First-principles data

According to PBEsol, FeTe5 (C2/m, No. 12) has a magnetic moment of 0.15 μB/atom.
At the HSEsol level, AgErS2 (R-3m, No. 166) shows a maximum spin magnetic moment on a single atom of 2.990 μB.
At the LAK level, Co2B (I4/mcm, No. 140) (at 8 GPa) shows a magnetic moment of 0.93 μB/atom. Measurements on Co2B (Al2Cu type, I4/mcm) at ambient pressure find a saturation moment per atom of 0.507 μB (bulk magnetic measurements).
According to LDA, PbN3Cl (P2_1/m, No. 11) (+2.4% uniaxial strain along [001], other dimensions held) has a computed bandgap energy of 2.74 eV.
At the HSE06 level, BaNiRhP2 (I-4m2, No. 119) shows a min. optical phonon freq. at Γ (imag. as negative) of 81.82 cm^-1.
At the HSE06 level, Mg4SSe3 (Pm-3m) (at 9 GPa) shows a computed bandgap energy of 3.01 eV.
At the PBEsol level, ZrAg2In4 (P4/mmm, No. 123) shows an electron-phonon resistivity at 300 K of 16.4 uOhm cm.
At the r²SCAN level, SrGeSSe (P4/mmm, No. 123) shows a heat of formation of -1.14 eV atom⁻¹.
According to PBEsol, Hg2Zn2SSe3 (R3m, No. 160) has a bulk modulus B of 58 GPa.
At the PET-MAD-S 1.6 (machine-learned potential) level, Ti3Nb2Pd (P4/mmm, No. 123) shows a heat of formation of -0.19 eV atom⁻¹.
At the HISS level, Cu2Al (P-3m1, No. 164) shows a computed bandgap energy of 0.00 eV.
At the LDA level, ScNbMn2 (P4/mmm, No. 123) shows a magnetic moment of 0.46 μB/atom.
At the OFR2 level, Cu2Co2PtNi (P4/mmm, No. 123) (+1% biaxial strain in the (001) plane) shows a N(E) within ~0.2 eV of EF of 0.897 states/eV per atom, a near-EF spin polarization of -61.16 %, a maximum spin magnetic moment on a single atom of 1.803 μB, a strain energy Es of 1.544 meV atom⁻¹ and a mean in-plane stress (negative in compression) of 2.160 GPa.
According to PET-OMat-S (machine-learned potential), wurtzite MgSe (P63mc) has a directionally averaged lattice thermal conductivity κL at 300 K of 19.05 W m⁻¹ K⁻¹, an in-plane (⊥ c) lattice thermal conductivity at 300 K of 17.99 W m⁻¹ K⁻¹, a c-axis lattice thermal conductivity at 300 K of 21.16 W m⁻¹ K⁻¹ and an average κL at 300 K (isotopically pure) of 20.49 W m⁻¹ K⁻¹.
According to r²SCAN, Hf3TaC4 (Pmmm, No. 47) has a lattice parameter a of 3.242 Å, a lattice parameter b of 4.582 Å, a lattice constant c of 6.493 Å, a ρ_calc of 13.16 g/cc and an avg. NN distance rNN of 2.279 Å.
At the PBEsol level, LiBSe2 (I-42d, No. 122) shows a computed bandgap energy of 1.81 eV.
At the HSE06 level, CsKNaSb (P-3m1) (-1.5% uniaxial strain along [11-20]) shows a min. optical phonon freq. at Γ (imag. as negative) of 34.01 cm^-1.
According to HSE06, PdPtCl6 (R-3, No. 148) has a N(E) within ~0.2 eV of EF of 0.652 states/eV per atom.
According to LDA, Mg6SSe2Te3 (Pm, No. 6) has a heat of formation of -1.07 eV atom⁻¹.
At the BEEF-vdW level, MgZn2Se3 (P3m1, No. 156) shows a me* of 0.12 m₀.
At the r²SCAN level, In5AlP6 (P-4m2) shows a me* of 0.11 m₀.
According to vdW-DF2, SrRhGe3 (I4mm, No. 107) (at 2.5 GPa) has a mean atomic volume of 22.1 Å³/atom.
At the HSE06 level, Li2Ga2STe3 (C2, No. 5) shows a computed bandgap energy of 2.74 eV.
At the r²SCAN level, Zr3O (R-3c) shows a lattice parameter a of 5.657 Å, a lattice constant c of 15.58 Å, a ρ_calc of 6.684 g/cc and an avg. NN distance rNN of 2.270 Å. In experiments on it, a = 5.63, c = 15.592 Å (diffraction).
According to r²SCAN, CaMgAsCl (R-3m, No. 166) (remark: doubtful: it includes the strain energy of another functional's geometry) has a heat of formation of -1.71 eV atom⁻¹.
At the PBEsol level, Ca4P2ClI (R-3m, No. 166) shows a bulk modulus B of 38 GPa.
At the PBEsol level, Cd2SnO4 (C2/m, No. 12) shows a heat of formation of -1.31 eV atom⁻¹.
According to HISS, InSnO3 (P-31m, No. 162) has a computed direct band gap of 3.282 eV.
At the r²SCAN level, CsRb2BiF6 (R3, No. 146) (-1% biaxial strain in the (0001) plane) (remark: without LO-TO splitting) shows a maximum zone-center phonon frequency (no LO-TO splitting) of 429 cm^-1.
According to PBEsol, FrCsAg2Te2 (P-3m1, No. 164) has a harmonic mean of the directional hole effective masses of 0.116 m₀, a Voigt–Reuss–Hill shear modulus of 14.76 GPa, a modulus of elasticity (Hill average) of 37.43 GPa, a C11 of 63.28 GPa and a C12 of 29.44 GPa.
At the LDA level, dolomite (CaMgC2O6) (+1% uniaxial strain along [0001]) shows a strain energy Es of 0.272 meV atom⁻¹ and a σ_uniaxial (tensile > 0) of 0.845 GPa.
According to HSE06, RhTeS2 (C2/m, No. 12) has a bulk modulus B of 100 GPa.